Computed values

intermetallic MgYRh (Pnma), substitutional Ag on the Mg site, 1 of 8 replaced by MACE-MPA-0 (machine-learned potential) → substitution energy 0.29 eV
AuAsS4 (P-1), neutral Au vacancy (site 1 of 2), cell size N_atoms = 36 by GGA-PBEsol → net spin moment of the cell 1 μB, largest spin moment on one atom 0.350 μB
CaHfSiO5 (C2/c) by HSE → energy of formation -3.32 eV per atom
(11-20) YZnAsO surface (R-3m), t_film = 3.9 Å by HSE → calculated band gap 2.24 eV [observed: bulk YZnAsO (P4/nmm): band gap = 1.9 eV (optical)]
AlB2-type uranium diboride, substitutional Nb on the U site, 1 of 12 replaced by HISS → density of states within about 0.4 eV of the Fermi level 0.392 states/eV per atom
SbTe (P-3m1), substitutional Bi on the Sb site (site 1 of 3), 1 of 24 replaced by LDA (remark: doubtful: it includes the strain energy of another functional's geometry) → substitution energy -0.22 eV
La2Ir2Ni (Immm), (100) surface, 4.3 Å film by r²SCAN → mean distance to the nearest neighbour 2.569 Å, distance between the film's outermost nuclei 2.899 Å, shortest distance between two atoms 2.375 Å
(11-20) intermetallic CoNiCu6 surface (P3m1), t_film = 6.2 Å by HSE (remark: doubtful: it includes the strain energy of another functional's geometry) → surface energy 1.54 J/m²
CuBC4N4 (P-43m), F substituting for N, 1 in 16 by DD-r2SCANH (remark: doubtful) → calculated widest gap near the Fermi level 4.619 eV
vanadium nitride V4N3 (I4/mmm), (100) slab, t_film = 8.1 Å by r²SCAN → density of states within about 0.2 eV of the Fermi level 0.657 states/eV per atom
Zr4NiSi4 (C2/m) by r²SCAN (remark: doubtful: the average over energy may be far from the value at the Fermi level itself, and can even change the other way) → density of states within about 0.4 eV of the Fermi level 0.446 states/eV per atom
Ga4Al3AsSb6 (P1), neutral As-on-Al antisite defect (site 1 of 3), cell size N_atoms = 42 by AM05 → net spin moment of the cell 0.000 μB, largest spin moment on one atom 0.000 μB